Simulation summary

1. δ-AuSn, +0.5% uniaxial strain along [0001]: DFT-r2SCAN cell volume per atom 23.0 Å³/atom; vs experiment: unstrained AuSn (P63/mmc): volume 22.35 Å³/atom (diffraction)
2. TiPd [P4/nmm, #129]: DFT-PBEsol cell volume per atom 15.3 Å³/atom; vs experiment: TiPd (Pm-3m): volume 16.08 Å³/atom (diffraction)
3. MgHg6Se5Te2 [R3m]: PET-OMAD-S+D3(BJ) (machine-learned potential) cell volume per atom 29.1 Å³/atom
4. K₂NaLiZn₂Se₄ [C222, #21]: WC cell volume per atom 23.9 Å³/atom